With HSE06, we obtain for stannite-type Cu2ZnSiTe4 (external pressure of 1.5 GPa) a volume of 26.2 Å³ per atom. Calculations on 2H-tungsten(IV) selenide (external pressure of 4.5 GPa) with PET-OMAD-S+D3(BJ) (machine-learned potential) yield a volume of 17.9 Å³ per atom. As measured, WSe2 (P63/mmc) at ambient pressure has a volume of 20.15 Å³/atom (diffraction). With rVV10, we obtain for TaSnSSe3 [No. 156] a volume of 23.7 Å³ per atom. Calculations on HfNi [P4/nmm] with PBEsol yield a volume of 15.6 Å³ per atom. With r²SCAN, we obtain for TiO3 [No. 194] a volume of 13.9 Å³ per atom. Calculations on rocksalt yttrium(III) nitride [No. 225] with vdW-DF2 yield a volume of 15.5 Å³ per atom. Measurements on it find a volume of 14.65 Å³/atom (diffraction). With HISS, we obtain for Pb3SnS4 [No. 166] (biaxial ε_∥ = +2.4%, (0001) plane) a volume of 26.5 Å³ per atom. With PET-OMAD-S (machine-learned potential), we obtain for BaPtZn3 [No. 107] a volume of 20.7 Å³ per atom. Calculations on SnSiO4 [I-4] (-1.2% uniaxial strain along [100]) with HSE06 yield a volume of 18.3 Å³ per atom. Calculations on LaLu2NO2 [No. 164] with PBEsol yield a volume of 13.9 Å³ per atom. With MACE-MPA-0 (machine-learned potential), we obtain for Mg2Sn4Te2SSe3 [No. 8] a volume of 27.1 Å³ per atom. With PBEsol, we obtain for Ta2TiVC4 [No. 25] a volume of 10.6 Å³ per atom. With r2SCAN+rVV10, we obtain for PbCO2Cl [No. 12] a volume of 16.1 Å³ per atom. With HSE06, we obtain for Ni3SnN [No. 221] (biaxial ε_∥ = -3%, (111) plane) a volume of 11.3 Å³ per atom. Calculations on LiAg3I4 [No. 121] (biaxial ε_∥ = +3%, (001) plane) with PET-OMAD-S (machine-learned potential) yield a volume of 33.5 Å³ per atom. With r²SCAN, we obtain for V7Ge [No. 200] a volume of 13.3 Å³ per atom. Calculations on MnGe2SeTe2 [No. 156] with r2SCAN+rVV10 (remark: not the ground state) yield a volume of 24.5 Å³ per atom. With PET-OMat-S (machine-learned potential), we obtain for TaNbCo3Cu [R3m] a volume of 12.9 Å³ per atom. With r²SCAN, we obtain for YNiSb [F-43m] a volume of 21.1 Å³ per atom. Measurements on it find a volume of 20.96 Å³/atom (diffraction). Calculations on SrAgIn [Imm2] (-1.5% biaxial strain in the (001) plane) with HSE06 yield a volume of 27.7 Å³ per atom. With r²SCAN, we obtain for Sc2In2S [No. 166] (-1.5% uniaxial deformation along [11-20]) a volume of 22.4 Å³ per atom. With MACE-MPA-0 (machine-learned potential), we obtain for ZrAgGe2 [P4/nmm] a volume of 18.2 Å³ per atom. With r2SCAN+rVV10, we obtain for ilmenite-type zinc metatitanate [No. 148] a volume of 10.2 Å³ per atom. Calculations on Hf3Ni2Cu [No. 123] with SevenNet-l3i5 (machine-learned potential) yield a volume of 16.5 Å³ per atom. Calculations on Sn2O3 [R-3] with PBEsol yield a volume of 17.1 Å³ per atom. Calculations on chromium diarsenide (CrAs2) [No. 187] with BEEF-vdW yield a volume of 17.7 Å³ per atom. Calculations on TiPtSi [No. 186] with r2SCAN-L yield a volume of 15.5 Å³ per atom. Calculations on BaZrN2 [No. 122] with r²SCAN yield a volume of 19.4 Å³ per atom. With MACE-MPA-0 (machine-learned potential), we obtain for tetragonal yttrium orthoniobate (-1.5% uniaxial deformation along [001]) a volume of 12.9 Å³ per atom. Experimentally, unstrained YNbO4 (C2/c) has a volume of 12.36 Å³/atom (diffraction). With WC, we obtain for GaAlP2 [R3m] (at 4.5 GPa) a volume of 19.6 Å³ per atom. Calculations on rhombohedral lithium metaniobate [No. 161] with PET-OMat-S (machine-learned potential) yield a volume of 11.1 Å³ per atom. Experimentally, LiNbO3 (R3c) has a volume of 10.62 Å³/atom (293 K, diffraction). Calculations on KSrIrH6 [F-43m] with AM05+SOC yield a volume of 12.8 Å³ per atom.